Computed values

Formula	Space group	Case	Functional	Calculated direct gap E_g,dir [eV]	experiment
rhombohedral germanium selenide	R3m	2D sheet, 2-layer slab	DFT (LDA)	0.774	GeSe (Pnma): smallest direct gap 1.52 eV (nanostructure, 4 layers, diffuse reflectance)